DFT results

r2SCAN+SOC run on ordered GaP0.5Sb0.5 (I-42d, No. 122), P-site As, 1-in-10 replacement finished: theoretical maximum gap around the Fermi energy = 1.066 eV, theoretical energy gap between occupied and unoccupied states = 1.066 eV
r2SCAN meta-GGA run on Al1 Co1 S7 Y3 (P63, No. 173), neutral Al-on-Y antisite defect, 24-atom simulation cell finished: theoretical maximum gap around the Fermi energy = 0.366 eV, theoretical energy gap between occupied and unoccupied states = 0.093 eV
HSE06 hybrid DFT run on GeSi11 (C222) finished: theoretical maximum gap around the Fermi energy = 1.106 eV, theoretical energy gap between occupied and unoccupied states = 1.106 eV
HSE06 hybrid DFT run on Mg2CdHgSe4 (I-42m), Sb substituting for Mg, 12.5% Sb finished: theoretical maximum gap around the Fermi energy = 0.889 eV, theoretical energy gap between occupied and unoccupied states = 0.000 eV
HISS run on La5 N1 O2 S4 (P-1, No. 2) finished: theoretical maximum gap around the Fermi energy = 2.663 eV, theoretical energy gap between occupied and unoccupied states = 2.663 eV
HSE06 hybrid DFT run on La1 S4 Tl5 (P-1, No. 2), neutral vacancy on the S sublattice (next to 2 La and 4 Tl), 30-atom simulation cell finished: theoretical maximum gap around the Fermi energy = 1.082 eV, theoretical energy gap between occupied and unoccupied states = 0.110 eV
DD-RSH-CAM run on Ca1 H6 Mg1 Ru1 (F-43m, No. 216) finished: theoretical maximum gap around the Fermi energy = 5.180 eV, theoretical energy gap between occupied and unoccupied states = 5.180 eV
B3PW91 run on Al1 As3 B1 Ga1 (Imm2, No. 44), neutral Al-on-Ga antisite defect, 54-atom simulation cell finished: theoretical maximum gap around the Fermi energy = 2.062 eV, theoretical energy gap between occupied and unoccupied states = 2.062 eV
HSE06 hybrid DFT run on GdAlO3 (Imma) finished: theoretical maximum gap around the Fermi energy = 5.620 eV, theoretical energy gap between occupied and unoccupied states = 5.620 eV, highest spin magnetic moment among all atomic sites = 6.932 μB [experiment: GdAlO3 (Pnma): optical gap = 7.08 eV (host exciton energy), ordered moment = 6.1 μB (for Gd, below 0.83 of the Néel temperature, neutron diffraction)]
WC run on Tl2MoO4 (C2), V substituting for Mo, 1 in 4 finished: theoretical maximum gap around the Fermi energy = 2.316 eV, theoretical energy gap between occupied and unoccupied states = 0.109 eV
HSE06 hybrid DFT run on trimagnesium dinitride (Mg3N2) (P63/mmc, No. 194), N-site C (5-fold site), 1-in-28 replacement (remark: doubtful) finished: theoretical maximum gap around the Fermi energy = 1.147 eV [experiment: undoped Mg3N2 (anti-bixbyite, Ia-3): band gap = 2.8 eV]
HSEsol+SOC run on Mo3 O8 Zn2 (P63mc, No. 186) (remark: doubtful: this method may have relaxed the cell to another structure than the given one) finished: theoretical maximum gap around the Fermi energy = 1.684 eV, theoretical energy gap between occupied and unoccupied states = 1.684 eV [experiment: band gap = 1.55 eV (single crystal, photoelectrochemical photocurrent spectrum)]